Calculated properties

C18H6F18N2 (P-1) by r2SCAN+rVV10 => avg. Bader vol. (C) 7.0 Å^3, avg. Bader vol. (H) 6.0 Å^3, avg. Bader vol. (N) 15.3 Å^3, avg. Bader vol. (F) 14.2 Å^3
CaB9N (R-3m) by r2SCAN shifted to the HSE06 gap => n_∞ 2.73, clamped-ion dielectric permittivity ε(∞) 7.47, index of refraction at 589 nm 2.89, long-wavelength birefringence 0.147, Δn(589 nm) 0.255, energy at which direct absorption first reaches 1 per micrometre 2.04 eV
monoclinic Na2Li2PbO4 (#12) by r2SCAN => electron mass 8° off the ab-plane normal 0.39 m0, effective electron mass in the b direction 0.41 m0, conduction-band effective mass at 8° from the a axis 0.49 m0
zinc blende boron phosphide by r2SCAN shifted to the HSE06 gap => n_∞ 2.83, clamped-ion dielectric permittivity ε(∞) 8.02, index of refraction at 589 nm 2.95, energy at which direct absorption first reaches 1 per micrometre 4.34 eV, computed onset energy in excess of the band gap E_g 2.38 eV, energy at which direct absorption first reaches 10 per micrometre 4.43 eV; vs measured: refractive index = 3.34 (at 458 nm, 298 K, Brewster angle), electronic permittivity = 8.6 (zincblende)
orthorhombic TiIr6Al5 (#71) by r2SCAN => formation energy from the elements -1.0 eV per atom
tetragonal YZrIn6 (#123) by r2SCAN => reflectance at a wavelength of 450 nm 61 %, reflectance at a wavelength of 550 nm 66 %, reflectance at a wavelength of 633 nm 63 %, reflectance at a wavelength of 650 nm 63 %
monoclinic Ba2AcNpS6 (#14) by r2SCAN+rVV10 => magnetic moment per atom 0.0 μB/atom
monoclinic Ba2B5O9(OH) (#14) by r2SCAN => nearest-neighbour H–O distance 0.96 angstrom, nearest-neighbour B–O distance 1.33 angstrom, nearest-neighbour Ba–O distance 2.62 angstrom
trigonal potassium hexafluorogermanate by r2SCAN => V/N 14 A^3/atom; vs measured: volume = 14.13 Å³/atom (diffraction)
rhombohedral K6Be4O(CO3)6 (#148) by r2SCAN => ratio of bulk to shear moduli (K/G) 2.76, longitudinal elastic wave velocity (v_l) 4.62 km/s, transverse sound velocity 2.29 km/s, average sound velocity 2.57 km/s, θ_Debye 316 K, κ_min 0.88 W/m-K
orthorhombic CePt4P2 (#62) by r2SCAN => avg. Bader vol. (Ce) 18.3 Å^3, avg. Bader vol. (Pt) 18.7 Å^3, avg. Bader vol. (P) 13.2 Å^3
monoclinic Cs2TeS3 (#14) by r2SCAN+rVV10 shifted to the HSE06 gap => refractive index at 589 nm for light polarized almost perpendicular to the bc plane 2.07, refractive index at 4° from [001] at a wavelength of 589 nm 2.15, real part of the refractive index for E ∥ b at 589 nm 2.20